Calculated properties

We ran DFT-LDA on a Hgᵢ⁰ center in CsHgAlF₆ (P312) (27-site supercell) and found that its theoretical widest gap near the Fermi level is 2.530 eV and its theoretical gap between filled and empty levels is 2.530 eV.

We ran r2SCAN meta-GGA on a neutral Mg-on-Rh antisite (next to 4 In and 4 Mg) in Mg2Rh3In (Cmmm) (54-atom cell) and found that its mean outward shift of the defect site's first shell of neighbours is 0.113 Å and its largest shift of a host atom is 0.128 Å.

We ran HSE06 hybrid DFT on a V_In⁰ center (site 1 of 2) in In₂GaAl₃N₆ (R3) (48-site supercell) (remark: doubtful) and found that its theoretical widest gap near the Fermi level is 0.971 eV.

When a Ti_Nb center in ordered Ta₀.₅Nb₀.₅Ru₂Rh (P4/mmm) (sublattice concentration 1/4) is calculated with HSE06 hybrid DFT, the density of states within about 0.4 eV of the Fermi level is 0.755 states/eV per atom.

When BaGaTaO5 (C2/c) is calculated with HSE12, the mean electron mass is 0.69 electron masses.

We ran r2SCAN meta-GGA on a (100)-oriented Tl₂MnSnTe₄ surface (I4̄2m) (12.6 Å thin film) (remark: not the ground state) and found that its largest spin moment on one atom is 4.535 μB.

When an In_W center in tungsten(VI) oxide (P4̄2₁m) (sublattice concentration 1/8) is calculated with r2SCAN meta-GGA, the lattice constant a is 7.689 Å, the lattice constant c is 3.888 Å, the mean distance from the doped site to its 6 nearest neighbours is 2.088 Å and the change in volume per atom is 3.012 %.

We ran TM on TiNbCo₆ (Fm3̄m) and found that its density of states within about 0.4 eV of the Fermi level is 1.057 states/eV per atom.

We ran r2SCAN meta-GGA on an As_Ge center in Mn₃Cu₄Ge₂ (P6̄2m) (sublattice concentration 1/6) (remark: doubtful) and found that its net spin moment of the cell is 32.73 μB.

We ran r2SCAN meta-GGA on a (110)-oriented Rh₃NiGa₂ surface (P4/mmm) (4.2 Å thin film) and found that its work function is 4.80 eV.

We ran vdW-DF3-opt1 on Zr₂TiNi₄Ge₄ (Immm) and found that its density of states within about 0.4 eV of the Fermi level is 0.498 states/eV per atom.

We ran SOGGA11 on a Ta_Se center (site 1 of 2) in γ-gallium selenide (R3m) (7.14% Ta doping) and found that its theoretical widest gap near the Fermi level is 0.405 eV and its theoretical gap between filled and empty levels is 0.000 eV. As measured, undoped GaSe (R3m) has a band gap of 2.0 eV.

We ran PET-OMAD-S (machine-learned potential) on Hf₂CuAgGe₄ (P4̄m2) and found that its volume is 16.6 Å³ per atom.

We ran MS-B86bl on a V_Si⁰ center (14-fold site) in TiTaNi₂Si₂ (Amm2) (24-atom supercell, referenced to the pure elements) (remark: doubtful: it includes the strain energy of another functional's geometry) and found that its defect formation energy is 2.05 eV.

We ran r2SCAN meta-GGA on a neutral Au vacancy (site 3 of 4) in La3Au8Al3 (P-1) (28-atom cell) and found that its density of states within about 0.4 eV of the Fermi level is 0.522 states/eV per atom.

When Si₆CSn₃Ge₂ (C2) is calculated with r2SCAN meta-GGA, the volume is 21.7 Å³ per atom.

We ran PBEsol+U on a Se_F center in a sheet of uranyl fluoride (sublattice concentration 1/14) (remark: doubtful: the result may have an error that comes from the set-up or the analysis) and found that its ionization potential is 7.56 eV.

When a V_As⁰ center in CaLaPd₂As₂ (P3̄m1) (24-site supercell) is calculated with rMS-RPBEl (remark: doubtful), the density of states within about 0.4 eV of the Fermi level is 0.319 states/eV per atom.

When a (001)-oriented La₃Co surface (Pnma) (9.7 Å thin film) is calculated with r2SCAN meta-GGA, the work function is 2.39 eV.

When BaCu2Al (R-3m) is calculated with HSE12, the density of states within about 0.2 eV of the Fermi level is 0.408 states/eV per atom and the mean Fermi velocity is 7.144 10⁵ m/s.

When a (001)-oriented BaPdZn₂ surface (Cmcm) (3.8 Å thin film) is calculated with r²SCAN+SOC, the density of states within about 0.2 eV of the Fermi level is 0.209 states/eV per atom.

When a (110)-oriented Sr₄Mg₃Zn₂ surface (C2/m) (17.0 Å thin film) is calculated with SG4, the work function is 2.52 eV.

We ran HSE03 on a (101)-oriented Sc₅PtAu₄ surface (P4/mmm) (13.2 Å thin film) and found that its theoretical band gap is 0.00 eV.

We ran DD-r²SCANH on a Kᵢ⁰ center in K₂Na₃AuO₄ (C2/m) (30-site supercell) and found that its theoretical gap between filled and empty levels is 2.790 eV, its net spin moment of the cell is 1 μB and its largest spin moment on one atom is 0.425 μB.

We ran HSE06 hybrid DFT on a V_C⁰ center (site 1 of 4) in TiSi₅C₆ (R3) (48-site supercell) and found that its theoretical gap between filled and empty levels is 1.147 eV.

When a (100)-oriented BaSrPtO₃ surface (C2/m) (12.9 Å thin film) is calculated with HSE06 hybrid DFT, the mean distance to the nearest neighbour is 2.217 Å, the distance between the film's outermost nuclei is 10.61 Å and the shortest distance between two atoms is 2.013 Å.

When F substituting for O (site 5 of 12) in RbHSeO4 (P1) (4.17% F) is calculated with HSE06 hybrid DFT, the theoretical widest gap near the Fermi level is 2.835 eV, the theoretical gap between filled and empty levels is 2.427 eV, the net spin moment of the cell is 1 μB and the largest spin moment on one atom is 0.226 μB.

When a (010)-oriented V₃WRu₂ surface (Cmmm) (12.7 Å thin film) is calculated with DFT (PBEsol), the density of states within about 0.2 eV of the Fermi level is 0.856 states/eV per atom.

When a (010)-oriented Y₃Cu₄Zn₂ surface (C2/m) (4.3 Å thin film) is calculated with DFT-LDA, the density of states within about 0.2 eV of the Fermi level is 0.802 states/eV per atom.

We ran HSE06 hybrid DFT on Y8Zn2In (C2/m) and found that its theoretical band gap is 0.00 eV.

When a (110)-oriented Nb₅Mo₄ surface (I4/mmm) (6.8 Å thin film) is calculated with HSE06 hybrid DFT (remark: doubtful: it includes the strain energy of another functional's geometry), the surface energy is 2.81 J/m².

When Sc5Pd4Ge6 (C2/m) is calculated with r2SCAN meta-GGA, the lattice constant a is 13.93 Å, the lattice constant b is 9.773 Å and the lattice constant c is 4.031 Å.